In experiments on BaZrS3 (Pnma), a = 7.064, b = 9.984, c = 7.022 Å (powder X-ray diffraction, on the paper's own axes). According to SCAN, perovskite barium zirconium sulfide in Pnma has a lattice constant a of 7.133 Å, a lattice constant b of 10.024 Å and a lattice constant c of 7.018 Å.
Measurements on Ni2P (P-62m) find a volume of 11.17 Å³/atom (diffraction). According to BEEF-vdW, transjordanite (dinickel phosphide) has a volume of 11.3 Å³ per atom.
According to rev-vdW-DF2, NbCsB2O6 in Pmn2_1 has a formation energy of -2.65 eV per atom.
Measurements on HgGa2Se4 (I-4) find a smallest direct gap of 1.95 eV (thiogallate, 300 K, optical). At the PBE0 level, defect chalcopyrite HgGa2Se4 in I-4 (on the r2SCAN+rVV10 structure) shows a calculated least direct gap of 2.50 eV.
When Ga2O3 (C2/m) is measured, the bulk modulus is 182.6 GPa (single crystal, resonant ultrasound spectroscopy). According to DFT-r2SCAN, β-gallium oxide has a bulk modulus of 183 GPa.
When InSb (F-43m) is measured, the refractive index is 4 (zincblende, infrared). At the HSEsol level, indium antimonide-I (remark: of the electrons alone, at long wavelengths) shows a refractive index of 3.74 and a birefringence of 0.000.
According to LC-ωPBE, ZnTmCsTe3 in Cmcm (geometry from r2SCAN plus rVV10 nonlocal correlation) (remark: 4f levels left out) has a calculated band gap of 6.35 eV.
When Mg3Bi2 (P-3m1) is measured, the formation enthalpy is -30.3 kcal/mol, or -0.263 eV/atom (298 K). According to vdW-DF-cx, trigonal magnesium bismuthide has a formation energy of -0.25 eV per atom.